First-principles data

Q: What does PET-OMAD-S+D3(BJ) (machine-learned potential) give for Ge₂S₃Se in P3m1, no. 156 (remark: without LO-TO splitting)?
A: The maximum zone-center phonon frequency (no LO-TO splitting) is 399 cm^-1.

Task: estimate the DFT (PBEsol) result for FeCo2Si in Fm-3m.
Answer: mean atomic volume 10.7 Å³ per atom

Task: estimate the DFT (LDA) result for S₄SiSn₂ in P2₁/c, no. 14 (uniaxially strained by +1.5% along [010]) (remark: doubtful).
Answer: effective mass of electrons 0.84 m_e

Task: estimate the DFT (PBEsol) result for Ca₂HgSb in Fm3̄m, no. 225 (under biaxial strain of +1% in the (111) plane).
Answer: mean atomic volume 27.3 Å³ per atom

Q: What does vdW-DF give for ZrTe2 in P-3m1?
A: The ΔHf is -0.96 eV/atom.
Experiment gives it a formation enthalpy of -294.1 kJ/mol, or -1.016 eV/atom (powder, 298.15 K, fluorine combustion calorimetry).

Task: estimate the HSE06@PBE result for B20 GeRu in P2₁3, no. 198 (remark: doubtful: the step to a band edge, which was taken from another method's bands, may not hold here).
Answer: theoretical band gap 0.25 eV
When it is measured, the band gap is 0.15 eV (B20 cubic, ceramic, electrical resistivity).

Q: What does GW (G0W0@PBE) give for LiNaNb₂O₆ in R3, no. 146?
A: The theoretical band gap is 4.62 eV.

Task: estimate the DFT (r2SCAN) result for CNTa₂ in P3m1, no. 156 (under biaxial strain of -2% in the (0001) plane).
Answer: mean atomic volume 13.2 Å³ per atom

Q: What does DFT (PBEsol) give for NiSi₄Ti₃ in Pm, no. 6 (uniaxially strained by +1.5% along [010])?
A: The DOS near EF (about ±0.2 eV) is 0.475 states/eV per atom.

Q: What does PET-OMat-S (machine-learned potential) give for AgAu₆RbS₄ in Cm, no. 8 (uniaxially strained by +1% along [010])?
A: The E_strained − E_unstrained is 1.179 meV/atom and the uniaxial normal stress (compression negative) is 1.391 GPa.

Task: estimate the PET-OMat-S+D3(BJ) (machine-learned potential) result for LiOH (lithium hydroxide) in P4/nmm, no. 129 (+2% biaxial strain parallel to (001), zero out-of-plane strain).
Answer: E_strained − E_unstrained 2.076 meV/atom and direction-averaged in-plane stress σip (positive for tension) 1.811 GPa

Q: What does MACE-MPA-0 (machine-learned potential) give for As₄Ga₄InSb in R3m, no. 160?
A: The ΔHf is -0.26 eV/atom.